Simulation summary

hexagonal Li2InSi (space group P6_3/mmc), under 2 GPa by r2SCAN → volume 19.1 Å³ per atom
orthorhombic Hf3WO8 (space group Cmmm), (001) plane strained biaxially by -0.5% by PBE → volume 12.4 Å³ per atom
rhombohedral Ge2Pb3C3Sn2 (space group R3m) by SevenNet-0 (machine-learned potential) → volume 22.3 Å³ per atom
tiemannite (HgSe) by PBEsol → volume 29.0 Å³ per atom [experiment: volume 28.07 Å³/atom (diffraction)]
rhombohedral TiMo (space group R-3m) by MACE-MPA-0 (machine-learned potential) → volume 16.1 Å³ per atom
TiNbRu4Al2 (space group R-3m), +1% biaxial strain in the (0001) plane by PBE → volume 14.6 Å³ per atom
monoclinic Na4SnO3 (space group Cc), (100) plane strained biaxially by -2.4% by PBEsol+D3(BJ) → volume 15.4 Å³ per atom
W2Zr2S3Se5 (space group P3m1) by PBE+D3(BJ) → volume 21.0 Å³ per atom
rhombohedral BiMnO3 (space group R3m), (11-20) plane strained biaxially by -3% by PET-OMat-S (machine-learned potential) → volume 12.8 Å³ per atom
orthorhombic Na2H2PCl (space group Amm2) by PBE+D3(BJ) → volume 17.5 Å³ per atom
tetragonal Rb2FBr (space group P4/mbm), under 2 GPa by PET-OMAD-S (machine-learned potential) → volume 26.9 Å³ per atom
antifluorite Li2Te by SevenNet-l3i5 (machine-learned potential) → volume 23.1 Å³ per atom [experiment: volume 22.93 Å³/atom (diffraction)]